Simulation summary

| formula | space group | case | functional | remark | result | lab value |
|---|---|---|---|---|---|---|
| ThGa | Cmcm | on the lattice of ThAl | PET-OMat-S (machine-learned potential) | - | bulk modulus 66 GPa | - |
| Cs2ZrF4Br2 | P4/mmm | +2% uniaxial strain along [001], other dimensions held | SCAN | - | calculated band gap 0.00 eV | - |
| monoclinic GeSn2N4 | Pm | at 6 GPa | PBEsol | doubtful | hole mass (harmonic mean over directions) 1.690 m_e | - |
| cubic KCdF3 | Pm-3m | - | WC | doubtful | hole mass (harmonic mean over directions) 1.046 m_e | - |
| tetragonal Hg4MgS5 | I-4m2 | on the lattice of CdHg4S5 | r²SCAN | - | bulk modulus 53 GPa | - |
| orthorhombic GeSiO4 | Cmmm | - | PBE+D3(BJ) | without LO-TO splitting | highest zone-center phonon frequency 859 cm⁻¹ | - |
| monoclinic SnCuInAg | Pm | at 6 GPa | PBE | - | density of states within about 0.2 eV of the Fermi level 0.327 states/eV per atom | - |
| PbCl2 | - | isolated sheet | PBE | - | hole mass (harmonic mean over directions) 1.926 m_e; mean in-plane Young's modulus of the sheet 16.18 N/m | - |
| trigonal AsSbCl3I3 | P3 | - | MACE-MPA-0+D3(BJ) (machine-learned potential) | - | bulk modulus 6 GPa | - |
| monoclinic Ge4SSeTe2 | Pm | +3.38% shear strain between [100] and [010] | LDA | doubtful: the gap is so narrow that the bands may be inverted | hole mass (harmonic mean over directions) 0.189 m_e | - |
| rhombohedral Sn4KP3O12 | R3c | -1.2% biaxial strain in the (0001) plane | PBE | - | hole mass (harmonic mean over directions) 2.187 m_e; energy relative to the unstrained cell 0.888 meV/atom; mean in-plane stress, positive in tension -0.317 GPa | - |
| CuAl3 | Pm-3m | - | EAM (force field) | - | elastic Debye temperature 430.3 K | - |
| hexagonal Pd3Ti3GeSi2 | P-62m | -3.6% biaxial strain in the (0001) plane | PET-OMat-S (machine-learned potential) | - | energy relative to the unstrained cell 27.59 meV/atom; mean in-plane stress, positive in tension -8.948 GPa | - |
| Hf3Si3N8 | P31c | on the lattice of Ge3Si3N8 | MS2 | - | mean electron effective mass 1.12 electron masses | - |
| YGe2TaO6 | Fm-3m | on the lattice of ScGe2TaO6 | mBJ | - | calculated band gap 2.51 eV | - |
| wurtzite CdTe | - | +1% biaxial strain in the (0001) plane, other dimensions held | PBEsol | - | mean distance to the nearest neighbour 2.830 Å; shortest distance from Te to its first shell of neighbours 2.830 Å; longest distance from Te to its first shell of neighbours 2.831 Å | - |
| monoclinic Sn2Ni3Ag2 | C2/m | +0.75% uniaxial strain along [010] | PBE | - | volume 17.7 Å³ per atom | - |
| rhombohedral GaIn2ScO6 | R3 | -2.4% biaxial strain in the (0001) plane | SevenNet-l3i5 (machine-learned potential) | - | energy relative to the unstrained cell 14.38 meV/atom; mean in-plane stress, positive in tension -8.031 GPa | - |
| CdO | Fm-3m | - | LDA | - | longitudinal speed of sound in a polycrystal 5.221 km/s; transverse speed of sound in a polycrystal 2.456 km/s; elastic Debye temperature 354.0 K | Debye temperature 255 K (NaCl structure, diffraction, divalent-ion scattering factors, X-ray Debye-Waller factors) |
| cubic Pb3SiGe4 | P-43m | - | PET-MAD-S 1.6 (machine-learned potential) | without LO-TO splitting | highest zone-center phonon frequency 329 cm⁻¹ | - |
| tetragonal Zr2ScKO6 | P4/mmm | - | PBE | - | density 4.405 g/cm³; mean distance to the nearest neighbour 2.193 Å; lattice constant a 4.073 Å; lattice constant c 8.239 Å; mean distance from the Zr site to its 6 nearest neighbours 2.065 Å | - |
| rhombohedral Ba2STe | R-3m | -1.5% biaxial strain in the (0001) plane | r²SCAN | - | lattice constant a 4.679 Å; lattice constant c 23.78 Å; density 4.798 g/cm³; mean distance to the nearest neighbour 3.301 Å; shortest distance from S to its first shell of neighbours 3.248 Å; longest distance from S to its first shell of neighbours 3.248 Å | - |
| monoclinic MnBa2As2O9 | P2_1/m | - | r²SCAN | - | net magnetic moment 0.21 μB per atom | - |
| GeSb2Te4 | - | isolated sheet | RPBE+SOC | - | calculated band gap 0.00 eV | - |
| AlN | - | - | GW (G₀W₀@PBEsol) | - | calculated smallest direct gap 5.587 eV | band gap 5.9 eV (hexagonal, 293 K) |
| AlVO4 | I41/a | - | PET-OMAD-S (machine-learned potential) | - | lowest optical phonon at the zone centre (negative if imaginary) 60.26 cm⁻¹ | - |
| trigonal SnGeO4 | P-3m1 | -1% biaxial strain in the (0001) plane | rVV10 | - | strain normal to the (0001) plane 0.816 % | - |
| rhombohedral SnGe4STe4 | R3m | +1.5% uniaxial strain along [11-20] | rev-vdW-DF2 | doubtful | hole mass (harmonic mean over directions) 0.136 m_e | - |
| tetragonal Ti2PbSrO6 | P4/mmm | - | PBEsol | - | mean electron effective mass 0.60 electron masses | - |
| Ti2SSe3 | - | sheet, +0.75% uniaxial strain in its plane, at right angles to a shortest lattice vector | r²SCAN | doubtful | density of states within about 0.2 eV of the Fermi level 0.189 states/eV per atom | - |
| L10 FeNi | P4/mmm | - | PET-OMat-S (machine-learned potential) | - | volume 11.2 Å³ per atom | volume 11.49 Å³/atom (diffraction) |
| orthorhombic Ge4Si | Imma | - | GFN1-xTB (tight binding) | doubtful: the gap is so narrow that the bands may be crossed or inverted | calculated band gap 0.13 eV | Ge0.8Si0.2 (alloy, Fd-3m): band gap 0.86 eV (single crystal) |